1. NaCuPS4 [I-4]: WC (remark: doubtful) atomic volume 22.0 Å³/atom
2. MnGe2 [I4/mmm]: PET-OMat-S (machine-learned potential) atomic volume 13.9 Å³/atom
3. Ta5NbC3 [P31m]: r2SCAN atomic volume 13.9 Å³/atom
4. P [R-3m], at 4 GPa: rVV10 atomic volume 21.1 Å³/atom; vs experiment: P (Cmce) at ambient pressure: volume 19.03 Å³/atom (293 K, diffraction)
5. S (sulfur) [P3_221], +1.5% uniaxial strain along [0001]: rev-vdW-DF2 (remark: doubtful: it relaxed to a cell whose proportions differ from the given one's by over 8%) atomic volume 23.9 Å³/atom; vs experiment: unstrained S (Fddd): volume 25.32 Å³/atom (diffraction)
6. Kr (krypton) [P6_3/mmc], at 8 GPa: r²SCAN+D3(BJ) atomic volume 28.5 Å³/atom
7. Ca2AlNbO6 [Fm-3m]: BEEF-vdW atomic volume 11.6 Å³/atom
8. CdGa4P4S [R3m]: PET-OMAD-S (machine-learned potential) atomic volume 20.9 Å³/atom
9. Sr2BiSbO2S3 [P-1], P-1 order with 80% unlike pairs: HSE06 atomic volume 22.5 Å³/atom
10. Y2SiGe [Amm2]: MACE-MPA-0 (machine-learned potential) atomic volume 22.4 Å³/atom
11. Ca2YSbO6 [Fm-3m]: r2SCAN atomic volume 14.0 Å³/atom
12. LiRa2ReO6 [Fm-3m]: PBEsol atomic volume 13.9 Å³/atom